rock salt tin telluride (No. 225); r2SCAN meta-GGA; energy of formation: -0.26 eV/atom; vs measured: formation enthalpy -59.4 kJ/mol
sodalite-type Al6Sr4O12Se; r2SCAN meta-GGA; energy of formation: -3.24 eV/atom
Co2ThGe2 (No. 139); r2SCAN meta-GGA; energy of formation: -0.57 eV/atom
W2Ba2N5 (No. 12); r2SCAN meta-GGA; energy of formation: -0.92 eV/atom
Al2Zn3Se6 (No. 5); r²SCAN+rVV10; energy of formation: -0.90 eV/atom
SnHfY (No. 129); DFT (PBEsol); energy of formation: -0.60 eV/atom
SnHgTl2Se4 (No. 121); r²SCAN+rVV10; energy of formation: -0.44 eV/atom
MnNi36Zn3O40 (No. 2); HSE06 hybrid DFT; energy of formation: -1.48 eV/atom
Sn12AgSi16P3 (No. 1); r2SCAN meta-GGA; energy of formation: 0.14 eV/atom
brannerite-type zinc metavanadate; r²SCAN+U; energy of formation: -2.20 eV/atom
ordered Ag2Te0.5S2.5 (No. 2); r²SCANh; energy of formation: -0.01 eV/atom
Cu15Ge4 (No. 220); DFT (PBEsol); energy of formation: -0.02 eV/atom
Zn9Ni4Y11 (No. 65); r2SCAN meta-GGA; energy of formation: -0.39 eV/atom
Fe5Ir3 (Cmmm); OFR2; energy of formation: -0.02 eV/atom
PrCuS2 (P21/c); r²SCAN+rVV10; energy of formation: -1.63 eV/atom
V4W3 (I4/mmm); r2SCAN meta-GGA; energy of formation: -0.06 eV/atom
AgS2 (No. 205); r²SCAN+rVV10; energy of formation: -0.10 eV/atom
Zn4Si2O7(OH)2·H2O (Imm2); r²SCAN+rVV10; energy of formation: -1.91 eV/atom; vs measured: formation enthalpy -3865 kJ/mol for Zn4Si2H4O10 (298.15 K, melt solution calorimetry)
Sc2LiO (No. 166); r2SCAN meta-GGA; energy of formation: -1.47 eV/atom
Ca2PbSi3O9 (P-1); r2SCAN meta-GGA; energy of formation: -2.98 eV/atom
ScBiTe3 (No. 160); r2SCAN meta-GGA; energy of formation: -0.83 eV/atom
Fe2Al3 (I4/mmm); DFT (PBEsol); energy of formation: -0.35 eV/atom
CoSbSe (P2/m); r²SCAN+rVV10; energy of formation: -0.20 eV/atom
Co4Ni3 (R-3m); r2SCAN meta-GGA; energy of formation: 0.01 eV/atom
FeCo4Ni8 (I4/m); r2SCAN meta-GGA; energy of formation: -0.03 eV/atom
Ge3TcS8F48 (No. 12); r²SCAN+rVV10; energy of formation: -2.07 eV/atom
HgPb2Ca5Br16 (No. 8); HSEsol; energy of formation: -1.70 eV/atom
Sc6Se5 (No. 12); r2SCAN meta-GGA; energy of formation: -1.61 eV/atom
AlCdSbTe (No. 160); HSE06+D3; energy of formation: -0.31 eV/atom
AcSeBr (No. 14); r²SCAN+rVV10; energy of formation: -2.36 eV/atom
LaHg5 (P-62m); r2SCAN meta-GGA; energy of formation: -0.35 eV/atom
Zn2MgSe3 (No. 44); HSE06 hybrid DFT; energy of formation: -1.04 eV/atom